Computed values

Ga2TeSe in P-6m2 / r2SCAN+D4 / calculated largest gap near EF 0.423 eV / calculated E_gap (HOMO-LUMO) 0.423 eV [experiment: GaTe0.5Se0.5 (alloy, monoclinic, C2/m): band gap = 1.8 eV (nanostructure, photoluminescence)]
aluminum trichloride, Pb(Al) center in a sheet, 1 in 8 / r²SCAN / calculated largest gap near EF 4.571 eV / calculated E_gap (HOMO-LUMO) 0.320 eV
Pd4Au4Ag, (100) film, about 8 Å thick (on the ordered crystal's own axes), with Cu for the outermost Au / SCAN+rVV10 / DOS within ~0.2 eV of EF 0.801 states/eV per atom
Co₆Pd₂Ni in C2/m, No. 12 / vdW-DF2 / magnetization M 1.23 μB per atom
GaS2 in P-1, sheet, 3 layers / rVV10 / electron affinity (EA) 4.30 eV
MoPd₄ in I4/m, No. 87, V(Pd) (q = 0) center, 30-atom cell / r²SCAN / average outward displacement of the defect's nearest neighbors -0.049 Å / maximum host-atom displacement Δr_max 0.117 Å
YRh₄Ga₂Al in R3̄m, No. 166, Al(Rh) (q = 0) center (14-fold site), 32-atom cell, from the pure elements / SOGGA (remark: doubtful: it includes the strain energy of another functional's geometry) / E_form 1.33 eV
C40 vanadium disilicide / r2SCAN+D3(BJ) / E_form -0.53 eV/atom [experiment: formation enthalpy = -125.6 kJ/mol, or -0.4339 eV/atom (hexagonal)]
BiFeAl₂O₆ in R3, No. 146, V(O) (q = 0) center (3-fold site), 40-atom cell / r2SCAN+rVV10 (remark: not the ground state; doubtful: a label or description may not fit the structure that was computed) / total magnetic moment per cell 18 μ_B / largest local spin magnetic moment μ_spin 3.921 μ_B
Mn₃Sn, thin film exposing the (101̄0) face, about 9 Å thick, with Pb for the outermost Sn / BEEF-vdW (remark: doubtful) / vacuum work function 4.45 eV
ZrNbCo₄ in F4̄3m, No. 216, Zr(Co) (q = 0) center, 24-atom cell, from the pure elements / r²SCAN / E_form 1.12 eV
Ta₂W₂VC₅ in I4/mmm, No. 139 / PBEsol (remark: without LO-TO splitting) / highest Γ-point phonon frequency 774 cm-1
TiMo₂Si₂C₅ in P3m1, No. 156, V(C) (q = 0) center (site 2 of 5), 40-atom cell, from the pure elements / LDA (remark: doubtful: it includes the strain energy of another functional's geometry) / E_form 0.78 eV
K₂ScRuO₆ in Fm3̄m, No. 225, Sr(K) center, 1 in 8 / PET-OMat-S (machine-learned potential) / substitutional energy -3.77 eV
magnesium peroxide in Pa3̄, No. 205 / WC / calculated largest gap near EF 3.947 eV / calculated E_gap (HOMO-LUMO) 3.947 eV [experiment: MgO2 (Pa-3): optical gap = 4.41 eV (nanostructure, UV-Vis absorption)]
Nb₃Cu₂Al₄ in C2/m, No. 12 / PBEsol / DOS within ~0.4 eV of EF 0.606 states/eV per atom
ZrNb₃Ta₂Au₄ in Amm2, No. 38 / HSE06 / E_form -0.22 eV/atom
ZnSnBi2 in I-42d / N12 / DOS within ~0.4 eV of EF 0.158 states/eV per atom
CaPdIn₂ in Cmcm, No. 63, (001) facet, 15.5 Å film / vdW-DF2 (remark: doubtful: it includes the strain energy of another functional's geometry) / surface energy per unit area 0.62 J/m2
SiGeS4 in P21 / rVV10 / bulk modulus B0 19 GPa
RhPt₆Au in P4/mmm, No. 123, Pt(Au) (q = 0) center, 32-atom cell / r²SCAN / average outward displacement of the defect's nearest neighbors -0.018 Å / maximum host-atom displacement Δr_max 0.030 Å
RhPt₅Pd₄ in P4/mmm, No. 123, (110) facet, 7.8 Å film / r2SCAN+SOC (remark: doubtful: it includes the strain energy of another functional's geometry) / surface energy per unit area 2.00 J/m2
Ba2AuGa3Ge4 in P-4m2, neutral Ga vacancy (5-fold site), 30-atom cell, from the pure elements / HSE06 (remark: doubtful: it includes the strain energy of another functional's geometry) / E_form 1.22 eV
Zr₃SnSe₆Te₂ in P1, No. 1 / rev-vdW-DF2 / DOS within ~0.4 eV of EF 0.302 states/eV per atom / energy relative to the composition-weighted average of Zr₂Se₃Te and Sn₂Se₃Te in their Cc forms 30.84 meV/atom
Lu2Sn2O7 in Fd-3m, Y substituting for Lu, 1 in 8 / r²SCAN / substitutional energy -0.32 eV
Ni₃In in Pm3̄m, No. 221, Sn(In) center, 1 in 8 / PBEsol / lattice parameter a 3.682 Å / doped-site bond distance d_avg, averaged over the 12 nearest neighbours 2.596 Å / ΔV/V (per-atom volumes) -0.107 %
Ga4Al4PAs7 in R3 / r2SCAN+D3(BJ) / calculated largest gap near EF 0.369 eV / calculated E_gap (HOMO-LUMO) 0.369 eV
Ti4RhCo in P4/mmm, (110) surface, 8.5 Å film / SevenNet-l3i5 (machine-learned potential) / surface energy per unit area 1.60 J/m2
ZrIrGa2 in Cmcm, neutral B interstitial, 32-atom cell, from the pure elements / PBEsol (remark: doubtful) / E_form 1.41 eV
LiHg₂GaTe₄ in I4̄2m, No. 121 / HSE06 / cell volume per atom 32.6 Å³/atom
Pd₆Ge₂S in P6̄2m, No. 189, Mn(Pd) center (4-fold site), 16.7% Mn / HSE06 (remark: doubtful: it relaxed to a cell whose proportions differ from the given one's by over 8%) / DOS within ~0.4 eV of EF 0.301 states/eV per atom / spin polarization near the Fermi level 24.13 % / total magnetic moment per cell 3.462 μ_B / largest local spin magnetic moment μ_spin 4.064 μ_B
ZrFe₃B₂ in P6/mmm, No. 191 / HSE06 / DOS within ~0.4 eV of EF 0.407 states/eV per atom / spin polarization near the Fermi level 12.86 % / largest local spin magnetic moment μ_spin 2.688 μ_B